DFT results

Zn2Si2C3 (R3m)
functional: SevenNet-l3i5 (machine-learned potential)
E<sub>form</sub>: 0.38 eV/atom

monoclinic Hf<sub>3</sub>Ti<sub>5</sub>N<sub>8</sub> (P2/m), biaxial ε<sub>∥</sub> = +3%, (001) plane
functional: RPBE
DOS within ~0.4 eV of E<sub>F</sub>: 0.417 states/eV per atom

wurtzite gallium arsenide (P6<sub>3</sub>mc)
functional: RPBE
remark: doubtful: differences from other cells or methods may come from unequal k-meshes, smearings or other settings
Hill shear modulus: 38.69 GPa
Hill-averaged Young's modulus: 94.45 GPa
aggregate shear-wave velocity V<sub>S</sub>: 2.840 km s⁻¹
Debye temperature from elastic wave velocities: 319.8 K
measured: GaAs (F-43m): Young's modulus 118 GPa, transverse speed of sound 3.35 km/s (300 K); GaAs (zinc blende, F-43m): Debye temperature 360 K (calorimetric); GaAs (zincblende, F-43m): shear modulus 48.8 GPa (isotropic polycrystal average)

monoclinic H<sub>2</sub>CdGeO<sub>4</sub> (Pm), biaxial ε<sub>∥</sub> = -1%, (001) plane
functional: MACE-MPA-0 (machine-learned potential)
strain energy per atom: 1.223 meV per atom
average of the two in-plane principal stresses (tension taken as positive): -2.102 GPa

monoclinic PtCo (C2/m)
functional: DFT-PBE
average Pt-site bond length (12 nearest neighbors): 2.687 angstrom

tetragonal CSi<sub>9</sub> (I-4m2)
functional: vdW-DF-cx
remark: doubtful: it includes the strain energy of another functional's geometry
E<sub>form</sub>: 0.16 eV/atom

GeSi2N4 (Pm)
functional: PET-OMat-S (machine-learned potential)
E<sub>form</sub>: -0.78 eV/atom

monoclinic ScAl<sub>2</sub>BN<sub>4</sub> (Pm)
functional: SevenNet-0 (machine-learned potential)
cell volume per atom: 10.3 Å^3/atom

rhombohedral CuAuO<sub>2</sub> (R-3m)
functional: DFT-PBEsol
remark: doubtful
average Au-site bond length (6 nearest neighbors): 2.211 angstrom

trigonal TiHfCN (P3m1)
functional: LDA (VWN)
computed E<sub>g</sub>: 0.00 eV

SrInVO4 (I4mm), at 7.5 GPa
functional: SCAN
remark: doubtful: the cells may be in different spin or electronic states, so their differences needn't come from the stated change
DOS within ~0.2 eV of E<sub>F</sub>: 0.296 states/eV per atom

rhombohedral MnNiTe<sub>2</sub> (R-3m)
functional: optB88-vdW
remark: doubtful
DOS within ~0.2 eV of E<sub>F</sub>: 0.461 states/eV per atom
average band velocity magnitude at E<sub>F</sub>: 4.616 10⁵ m/s
spin polarization near E<sub>F</sub>: 30.18 %
maximum local spin moment: 3.760 Bohr magnetons

trigonal HfNbAlC (P-3m1), uniaxial strain ∥ [0001]: +1.5%
functional: DFT-PBEsol
cell volume per atom: 15.4 Å^3/atom

tetragonal Pb<sub>3</sub>Ti<sub>2</sub>SnO<sub>9</sub> (P4mm), biaxial ε<sub>∥</sub> = -0.8%, (001) plane
functional: DFT-r2SCAN
computed E<sub>g</sub>: 2.04 eV

monoclinic SnSi<sub>9</sub> (Cm)
functional: DFT-PBE
cell volume per atom: 21.8 Å^3/atom

monoclinic W<sub>2</sub>NbCN<sub>2</sub> (Cm), ordered Cm structure with 56% unlike-atom pairs
functional: TPSS
DOS within ~0.4 eV of E<sub>F</sub>: 0.377 states/eV per atom

orthorhombic W<sub>3</sub>MoO<sub>12</sub> (Pmm2)
functional: CHGNet 0.3.0 (machine-learned potential)
cell volume per atom: 14.5 Å^3/atom

cubic TlAlO<sub>2</sub> (Fd-3m)
functional: DFT (LDA)
cell volume per atom: 15.7 Å^3/atom
measured: TlAlO2 (R-3m): volume 14.90 Å³/atom (diffraction)

magnesium nickel iron oxide (MgNiFe4O8) (R3m), -1.6% biaxial strain in the (0001) plane
functional: DFT-r2SCAN
remark: not the ground state
computed E<sub>g</sub>: 0.60 eV
measured: MgNiFe4O8 (alloy, Fd-3m): band gap 1.85 eV (nanostructure, diffuse reflectance)

orthorhombic SnSi<sub>2</sub>Ge<sub>3</sub> (Imm2), uniaxial strain ∥ [010]: -2%
functional: SevenNet-l3i5 (machine-learned potential)
cell volume per atom: 23.8 Å^3/atom

tetragonal Fe<sub>2</sub>PtPd (P4/mmm), (100)-plane biaxial strain: -3%, cell clamped out of plane
functional: optB86b-vdW
DOS within ~0.2 eV of E<sub>F</sub>: 0.622 states/eV per atom
average band velocity magnitude at E<sub>F</sub>: 4.199 10⁵ m/s
spin polarization near E<sub>F</sub>: -39.71 %
maximum local spin moment: 2.792 Bohr magnetons
strain energy per atom: 38.80 meV per atom
average of the two in-plane principal stresses (tension taken as positive): -16.39 GPa

orthorhombic Hg6SeSTe4 (C222)
functional: MS2
remark: doubtful: it includes the strain energy of another functional's geometry
E<sub>form</sub>: -0.14 eV/atom

orthorhombic Mn<sub>5</sub>FeSn<sub>2</sub> (Amm2), in the Mn<sub>5</sub>FeGe<sub>2</sub> lattice
functional: r2SCAN+rVV10
DOS within ~0.2 eV of E<sub>F</sub>: 0.695 states/eV per atom
spin polarization near E<sub>F</sub>: -31.05 %
maximum local spin moment: 3.335 Bohr magnetons

GeSi5N8 (Pm), +2% uniaxial strain along [100]
functional: DFT-PBE
cell length a: 7.871 angstrom
b lattice parameter: 2.949 angstrom
cell length c: 7.732 angstrom
crystallographic density D<sub>x</sub>: 3.492 g cm⁻³
mean nearest-neighbour distance: 1.754 angstrom
shortest N–X distance (X in the first shell): 1.725 angstrom

trigonal Zn<sub>3</sub>S<sub>2</sub>Se (P3m1), biaxial ε<sub>∥</sub> = +3%, (0001) plane
functional: DFT-PBE
electron effective mass: 0.13 m_e

cubic FeCo<sub>3</sub> (Pm-3m)
functional: WC
remark: doubtful
average band velocity magnitude at E<sub>F</sub>: 3.119 10⁵ m/s

orthorhombic RbNaLi<sub>2</sub>O<sub>2</sub> (Pmn2<sub>1</sub>), uniaxial strain ∥ [001]: +2.4%
functional: PET-MAD-S 1.6 (machine-learned potential)
cell volume per atom: 15.9 Å^3/atom

orthorhombic In<sub>4</sub>PAs<sub>3</sub> (I2<sub>1</sub>2<sub>1</sub>2<sub>1</sub>)
functional: DFT-PBEsol
E<sub>form</sub>: -0.21 eV/atom

Ta2PtCu (P4/mmm)
functional: SevenNet-l3i5 (machine-learned potential)
lowest optical phonon frequency at Γ (imaginary shown as negative): 76.13 cm^-1

Li2SnBr4Cl2 (I4/mmm)
functional: DFT-PBEsol
lowest optical phonon frequency at Γ (imaginary shown as negative): -180.1 cm^-1
average electronic part of the relative permittivity: 3.661
long-wavelength index of refraction (isotropic average): 1.913

trigonal HfTaNb<sub>2</sub>N<sub>4</sub> (P3m1)
functional: DFT-r2SCAN
remark: doubtful: it includes the strain energy of another functional's geometry
E<sub>form</sub>: -1.41 eV/atom

tetragonal TiZrCu (I4mm)
functional: DFT-r2SCAN
E<sub>form</sub>: -0.12 eV/atom